Calculated properties

As measured, BP (F-43m) has a Poisson's ratio of 0.19. As measured, BP (sphalerite (L.T.), F-43m) has a microindentation hardness of 37 GPa. As measured, BP (sphalerite, F-43m) has a Debye temperature of 980 K (approximate). At the CHGNet 0.3.0 (machine-learned potential) level, wurtzite BP in No. 186 shows an elastic stiffness coefficient c44 of 18.67 GPa, a ν (Hill average) of 0.415, a Vickers hardness predicted by an empirical model of 4.122 GPa, a polycrystalline longitudinal sound velocity of 7.960 km s⁻¹, an isotropic aggregate V_S of 3.033 km s⁻¹ and a Debye temperature derived from elastic moduli of 451.3 K.
At the DFT-PBE level, Zn6STe5 in No. 8 shows a ΔE_f of -0.49 eV per atom.
At the DFT-PBEsol level, Al6PAs5 in No. 6 shows a harmonic mean of the directional hole effective masses of 0.249 mₑ, a modulus of rigidity (Hill average) of 40.46 GPa, a VRH Young's modulus of 102.8 GPa, a ν (Hill average) of 0.271 and a Vickers hardness predicted by an empirical model of 6.109 GPa.
At the GW (G0W0 from PBE) level, the sodium oxide NaO in No. 71 (-3.6% biaxial strain in the (010) plane, other dimensions held) shows a theoretical band gap E_g of 5.16 eV.
According to DFT-PBEsol, Pb2SeTe in No. 166 (remark: without LO-TO splitting) has a highest-frequency Γ mode without LO–TO splitting of 123 cm⁻¹.
At the DFT-PBEsol level, the tantalum niobium silicide Ta2NbSi6 in No. 21 (-1.2% uniaxial strain along [010]) shows an average DOS within approximately ±0.2 eV of the Fermi level of 0.355 states/eV per atom, a strain energy per atom of 2.453 meV atom⁻¹ and a σ (uniaxial, tension positive) of -4.513 GPa.
At the DFT-PBE level, the tantalum niobium nitride TaNb2N3 in No. 8 shows a volumetric mass density of 10.34 g/cm³, a nearest-neighbor distance averaged over all atoms of 2.223 Å, a unit cell dimension a of 10.72 Å, a cell parameter along the b axis of 2.914 Å, a lattice constant c of 8.735 Å and a β (conventional cell) of 105.8 °.
According to DFT-r2SCAN, the Ru-Co-Pt-Ag compound RuCoPtAg in No. 47 (at 4.5 GPa) has a net magnetic moment μ of 1.14 Bohr magnetons per atom.
At the DFT (LDA) level, ScSbSe2Te in R3m shows a theoretical minimum direct band gap of 1.133 eV.
According to DFT (LDA), cubic perovskite NbSrO3 in No. 221 (remark: doubtful) has an average DOS within approximately ±0.2 eV of the Fermi level of 0.227 states/eV per atom.
According to DFT-PBEsol, sigma-Ni2P2O7 (remark: not the ground state) has a highest spin moment of any atom of 1.619 Bohr magnetons.
In the lab, unstrained C (P63/mmc) shows a volume of 5.56 Å³/atom (diffraction). At the non-SCC DFTB (tight binding) level, lonsdaleite (C) in No. 194 (+0.8% biaxial strain in the (0001) plane) shows an average volume per atom of 5.8 A^3/atom.
According to revPBE, Ti2SiGe3 in No. 5 has a theoretical band gap E_g of 0.00 eV.
At the DFT-r2SCAN level, the molybdenum tin telluride MoSnTe4 in No. 187 shows an average DOS within approximately ±0.2 eV of the Fermi level of 0.336 states/eV per atom.
According to BLYP, the sodium lanthanum tin oxide NaLaSn2O6 in No. 121 has an effective mass of electrons of 0.25 mₑ.
According to revTPSS, CuAu-type InMg (+1% biaxial strain in the (110) plane) has an average DOS within approximately ±0.2 eV of the Fermi level of 0.396 states/eV per atom, a mean Fermi velocity ⟨v_F⟩ of 12.87 10⁵ m/s, a strain energy per atom of 1.047 meV atom⁻¹ and a ⟨σ_∥⟩ (tension positive) of 0.963 GPa.
According to r2SCAN+rVV10, an ultrathin sheet of BiSb3Se4Te2 (+1.6% biaxial strain in its plane) has a CBM depth below vacuum of 4.96 eV.
At the PET-MAD-S 1.6 (machine-learned potential) level, Zn2Pb3SeTe4 in No. 12 (+1.6% uniaxial strain along [100]) shows an average volume per atom of 32.7 A^3/atom.
At the AM05 level, the rubidium potassium copper oxide Rb3K3Cu2O2 in No. 115 (remark: without LO-TO splitting) shows a highest-frequency Γ mode without LO–TO splitting of 282 cm⁻¹.
According to DFT-PBEsol, the Ti-W compound TiW in No. 65 (-2% biaxial strain in the (001) plane) has a distance from Ti to its farthest first-shell neighbor of 2.731 Å and a (001) out-of-plane strain of 2.395 %.
At the DFT-PBE level, TiSiC2 in No. 186 (-0.8% biaxial strain in the (11-20) plane) shows a (11-20) out-of-plane strain of 0.516 %.
According to EAM (force field), the Fe-Co-Pt-Ni compound Fe3CoPt3Ni5 in No. 25 has a softest optical mode frequency at q = 0 (negative if unstable) of 71.40 cm⁻¹.
According to revTPSS, Ni2PI in P3m1 has a theoretical band gap E_g of 0.00 eV.
At the SevenNet-l3i5 (machine-learned potential) level, the mercury hafnium zirconium silicide Hg2HfZrSi2 in No. 164 (remark: doubtful: it relaxed to a cell whose proportions differ from the given one's by over 8%) shows a softest optical mode frequency at q = 0 (negative if unstable) of -130.2 cm⁻¹.